Rb2DyCuSe3 (space group R-3m) by GGA-PBEsol → volumetric mass density 5.43 g/cm3
tin telluride (space group Cmc21) by r2SCAN+rVV10 → formation energy per atom -0.27 eV atom⁻¹ [measured: SnTe (cubic, Fm-3m): formation enthalpy = -61 kJ/mol]
K2CuF5 (space group Pnma) by r2SCAN meta-GGA → volumetric mass density 3.46 g/cm3, energy above the lowest-energy combination of other phases 22 meV atom⁻¹, cohesive energy per atom 3.69 eV atom⁻¹
Mn3AsS2 (space group Cmcm) by r2SCAN meta-GGA → total magnetic moment per atom 0.00 μB/atom
PaMnSi2 (space group Pnma) by r2SCAN meta-GGA → largest site-resolved magnetic moment 2.61 Bohr magnetons, magnetization 0.00 T, magnitude of the spin polarisation P at the Fermi energy 0.0 %, energy advantage of parallel spin alignment over the best alternative arrangement -19 meV per magnetic atom
KGaTeO5 (space group P-1) by r2SCAN meta-GGA → total magnetic moment per atom 0.00 μB/atom
Heusler Cu2HfAl (space group Fm-3m) by r2SCAN meta-GGA → average volume per atom 14.6 Å^3/atom
L10 CrPt by r2SCAN meta-GGA → volumetric mass density 14.36 g/cm3, cohesive energy per atom 5.06 eV atom⁻¹, density of states at the Fermi level 0.55 per eV per atom
Co2SbTe (space group P-6m2) by r2SCAN with spin-orbit coupling in second variation → μ_orb of the most magnetic atom (r2SCAN) 0.055 Bohr magnetons
NaFe(CN)3 (space group R-3m) by GGA-PBE → average volume per atom 15.4 Å^3/atom
K3LuBr6 (space group P21/c) by r2SCAN+rVV10 → total magnetic moment per atom 0.00 μB/atom
Pt5C2O2Cl10 (space group P1) by r2SCAN+D4 → energy above the lowest-energy combination of other phases 97 meV atom⁻¹
LaTh2PS4 (space group Pmc21) by HSE06 hybrid DFT → theoretical energy gap 0.80 eV
CsTlNiF6 (space group F-43m) by r2SCAN+U → volumetric mass density 5.61 g/cm3
TaI3Br (space group C2/m) by r2SCAN+rVV10 → volumetric mass density 6.22 g/cm3, energy above the lowest-energy combination of other phases 41 meV atom⁻¹, cohesive energy per atom 3.47 eV atom⁻¹
CaMgSiO4·H2O (space group Cc) by r2SCAN+rVV10 → formation energy per atom -2.60 eV atom⁻¹
HfMnCo (space group Imma) by r2SCAN meta-GGA → volumetric mass density 11.02 g/cm3, cohesive energy per atom 5.06 eV atom⁻¹, density of states at the Fermi level 0.653 per eV per atom
CoMn2TcO6 (space group P21/c) by r2SCAN+U → formation energy per atom -1.70 eV atom⁻¹
MnTaAsO2 (space group Cmcm) by r2SCAN meta-GGA → volumetric mass density 6.90 g/cm3, energy above the lowest-energy combination of other phases 131 meV atom⁻¹, cohesive energy per atom 5.75 eV atom⁻¹, density of states at the Fermi level 0.03 per eV per atom
diuranium pentoxide (space group Cm) by r2SCAN+U → volumetric mass density 10.03 g/cm3, energy above the lowest-energy combination of other phases 239 meV atom⁻¹ [measured: U2O5 (orthorhombic, Pnma): density = 8.351 g/cm³]
lithium hydroxide (space group R3m) by r2SCAN+D4 → formation energy per atom -1.61 eV atom⁻¹ [measured: LiOH (P4/nmm): formation enthalpy = -487.4 kJ/mol (powder, 298.15 K, solution calorimetry in water)]
BaV2P2 (space group I4/mmm) by GGA-PBEsol → volumetric mass density 5.27 g/cm3, density of states at the Fermi level 0.63 per eV per atom
AgMnO2 (space group C2/m) by r2SCAN+U → volumetric mass density 6.42 g/cm3
Ca2HgSn (space group Fm-3m) by r2SCAN meta-GGA → formation energy per atom -0.73 eV atom⁻¹